First-principles data

Task: estimate the PBEsol result for ordered Ba0.5Sr0.5SnF6 (space group R-3m, rhombohedral).
Answer: Hill shear modulus 19.14 GPa, polycrystalline Young's modulus (Hill) 51.69 GPa, elastic modulus C11 82.20 GPa, elastic modulus C12 52.02 GPa, elastic modulus C13 33.11 GPa and elastic modulus C33 116.9 GPa

Q: What does r2SCAN+D3(BJ) give for an Ag_Cu^× center (next to 6 Ag and 6 Cu) in Ag2Cu3 (space group P42/m, tetragonal) (30-atom cell)?
A: The density of states N(E) averaged over approximately EF ± 0.4 eV is 0.265 states/eV per atom.

Q: What does LDA give for Ni6In2SnSb (space group P-6m2) (remark: doubtful: it includes the strain energy of another functional's geometry)?
A: The formation energy per atom is -0.17 eV/atom.

Q: What does HSE12s give for a (100) film of Ir4Al (about 9 Å thick ({310} on the underlying cubic axes), with Cu for the outermost Ir)?
A: The work function is 4.74 eV.

Q: What does PBEsol give for Nb2Co5Ir (space group I4/mmm, tetragonal)?
A: The density of states N(E) averaged over approximately EF ± 0.4 eV is 0.984 states/eV per atom, the highest phonon frequency at q = 0 for the cell used in the calculation is 277.9 cm^-1 and the mixing energy relative to NbIr3 and NbCo3 in the Pm-3m structure is 15.54 meV per atom.

Q: What does r2SCAN give for HfSn2S6 (space group C2/m, monoclinic)?
A: The orientationally averaged effective hole mass (harmonic average) is 0.755 m_0.

Q: What does PBEsol give for Pd8SbSe2 (space group C2/m, monoclinic)?
A: The density of states N(E) averaged over approximately EF ± 0.4 eV is 0.528 states/eV per atom.

Q: What does PBE0-1/3 give for KEuPdO3 (space group C2/m, monoclinic)?
A: The computed largest energy gap near the Fermi level is 4.049 eV, the computed energy of the lowest unoccupied state relative to the highest occupied state is 4.049 eV and the largest local magnetic moment (spin contribution) is 5.965 μ_B.

Q: What does HSE06 give for a V_Ge^× center (site 4 of 13) in ordered Sn0.1875Ge0.8125 (space group Cm, monoclinic) (48-atom cell)?
A: The density of states N(E) averaged over approximately EF ± 0.4 eV is 0.123 states/eV per atom.

Q: What does BEEF-vdW give for SrGaAlSe4 (101) (space group P4/nbm, tetragonal) (9.6 Å film)?
A: The electron affinity is 3.97 eV.

Q: What does r2SCAN give for the (001) surface of ScNbSi (space group P4/nmm) (14.6 Å film)?
A: The work function is 2.71 eV.

Q: What does MACE-MPA-0 (machine-learned potential) give for W3SeO12 (space group C2)?
A: The polycrystalline shear wave velocity is 3.399 km/s and the Debye temperature (elastic) is 493.4 K.

Q: What does r2SCAN+D3(BJ)-ATM give for a Sr_Ca center in brownmillerite Ca2Al2O5 (1 in 8)?
A: The substitution energy E_sub is 0.54 eV.

Task: estimate the r2SCAN result for URuAl (space group P-62m, hexagonal).
Answer: density of states N(E) averaged over approximately EF ± 0.4 eV 1.153 states/eV per atom, spin polarization near the Fermi level 35.57 % and largest local magnetic moment (spin contribution) 1.994 μ_B

When VMn2Ga (Fm-3m) is measured, the volume is 14.15 Å³/atom (diffraction).
Q: What does PET-OMat-S (machine-learned potential) give for VMn2Ga (space group Fm-3m)?
A: The atomic volume is 12.4 Å3/atom.

Task: estimate the rev-vdW-DF2 result for a W_Mo center in ZrMo2B4 (space group C2/m, monoclinic) (1 in 10) (remark: doubtful: it includes the strain energy of another functional's geometry).
Answer: substitution energy E_sub 0.16 eV